- LiPN₂ in I-42d, no. 122, -1% [100] uniaxial strain: AM05 (remark: doubtful) hole mass (harmonic mean over directions) 1.264 m_e
- ordered Cs₀.₂₅Na₀.₇₅F in Pm-3m, no. 221: PBE (remark: doubtful) hole mass (harmonic mean over directions) 1.103 m_e
- Al₂InP₂As in P3m1, no. 156: rSCAN hole mass (harmonic mean over directions) 0.264 m_e
- In₃P₂As in I-4m2, no. 119: PBEsol (remark: doubtful: the gap is so narrow that the bands may be inverted) hole mass (harmonic mean over directions) 0.052 m_e
- antifluorite Li₂Se in Fm-3m, no. 225, pressurized to 2 GPa: r2SCAN+SOC hole mass (harmonic mean over directions) 0.585 m_e
- cristobalite-type BAsO₄, pressurized to 2.5 GPa: mBJ (remark: doubtful) hole mass (harmonic mean over directions) 2.774 m_e
- ZnMgSSe in Pmm2, no. 25: PBEsol hole mass (harmonic mean over directions) 0.426 m_e, shear modulus (Hill average) 21.70 GPa, Young's modulus (Hill average) 58.26 GPa, Poisson's ratio (Hill average) 0.343, longitudinal speed of sound in a polycrystal 4.935 km/s
- AlBN₂ in P-4m2, no. 115, (110) biaxial strain, ε_∥ = +2%, ε_⊥ = 0: r2SCAN hole mass (harmonic mean over directions) 0.683 m_e, energy relative to the unstrained cell 12.39 meV/atom, mean in-plane stress, positive in tension 12.10 GPa
- B₄P₃N in P-43m, no. 215: LDA hole mass (harmonic mean over directions) 0.272 m_e, energy of mixing from BP and BN in the F-43m structure 346.5 meV/atom
- HfSiC₂ in P3m1, no. 156, -0.8% isotropic strain within the (0001) plane: revPBE hole mass (harmonic mean over directions) 0.700 m_e, energy relative to the unstrained cell 1.405 meV/atom, mean in-plane stress, positive in tension -2.035 GPa
- rock-salt MgSe in Fm-3m, +3% uniaxial strain along [110]: RPBE+D3+SOC hole mass (harmonic mean over directions) 0.339 m_e, energy relative to the unstrained cell 5.832 meV/atom, uniaxial stress, positive in tension 2.991 GPa
- ordered Ga₀.₂₅Al₀.₇₅N in P-4m2, no. 115: LDA (remark: doubtful) hole mass (harmonic mean over directions) 0.621 m_e
- alpha-GeTe in R3m, no. 160: GLLB-SC hole mass (harmonic mean over directions) 0.225 m_e; vs measured: hole mass = 0.3 m_e (2e+20 carriers per cm³, density-of-states)
- Al₂InAs₂Sb in I-4m2, no. 119: RPBE hole mass (harmonic mean over directions) 0.111 m_e
- AlB3N4 in P-43m: WC hole mass (harmonic mean over directions) 0.658 m_e
- rock-salt PbSe, +4.5% [001] uniaxial strain: WC hole mass (harmonic mean over directions) 0.124 m_e, energy relative to the unstrained cell 21.01 meV/atom, uniaxial stress, positive in tension 4.678 GPa; vs measured: unstrained PbSe (Fm-3m): hole mass = 0.34 m_e (weighted average)
- zinc-blende SnC: LDA hole mass (harmonic mean over directions) 0.184 m_e
- rock-salt NaCl: PW91 hole mass (harmonic mean over directions) 1.305 m_e
- B₃N₂P in I-4m2, no. 119: PBE (remark: doubtful) hole mass (harmonic mean over directions) 0.289 m_e
- AlInPAs in Pmm2, no. 25, (001) biaxial strain, ε_∥ = -1.5%, ε_⊥ = 0: r2SCAN+D4 hole mass (harmonic mean over directions) 0.240 m_e, energy relative to the unstrained cell 5.901 meV/atom, mean in-plane stress, positive in tension -2.693 GPa
- alpha-AlH₃: revPBE+D3(BJ) hole mass (harmonic mean over directions) 1.061 m_e
- ZnGeN2 in R-3m: PBEsol hole mass (harmonic mean over directions) 0.620 m_e, shear modulus (Hill average) 101.7 GPa, Young's modulus (Hill average) 263.7 GPa, elastic constant C11 446.2 GPa, elastic constant C12 127.7 GPa
- delafossite InAgO₂: GLLB-SC (remark: doubtful) hole mass (harmonic mean over directions) 1.499 m_e
- zinc-blende BP in F-43m, no. 216, +1.6% [001] uniaxial strain: LDA hole mass (harmonic mean over directions) 0.282 m_e, energy relative to the unstrained cell 2.844 meV/atom, uniaxial stress, positive in tension 5.234 GPa
- wurtzite ZnSe, pressurized to 1 GPa: PBE hole mass (harmonic mean over directions) 0.266 m_e; vs measured: ZnSe (zincblende, F-43m) at ambient pressure: hole mass = 0.6 m_e (300 K)
- cadmium thiogallate (Ga₂CdS₄): PBEsol hole mass (harmonic mean over directions) 0.471 m_e, shear modulus (Hill average) 22.81 GPa, Young's modulus (Hill average) 57.77 GPa, elastic constant C11 60.14 GPa, elastic constant C12 27.10 GPa; vs measured: hole mass = 0.59 m_e (single crystal, 10 K, analysis of measured exciton spectra)
- AlB₂N₂P in I-4m2, no. 119: PBE hole mass (harmonic mean over directions) 0.383 m_e
- α-CoNaO₂: r2SCAN hole mass (harmonic mean over directions) 4.244 m_e
- B₂NP in P3m1, no. 156: rSCAN hole mass (harmonic mean over directions) 0.313 m_e
- ordered AlSe₀.₅S₀.₅ in R3m, no. 160: rev-vdW-DF2 hole mass (harmonic mean over directions) 0.502 m_e, shear modulus (Hill average) 19.76 GPa, Young's modulus (Hill average) 49.23 GPa, elastic constant C11 101.2 GPa, elastic constant C12 26.74 GPa
- CdS in P63mc: BLYP hole mass (harmonic mean over directions) 0.318 m_e; vs measured: CdS (wurtzite, P63mc): hole mass = 0.8 m_e
- cubic ZnIn2S4 in Fd-3m, on the lattice of CdIn2S4: PBEsol hole mass (harmonic mean over directions) 0.988 m_e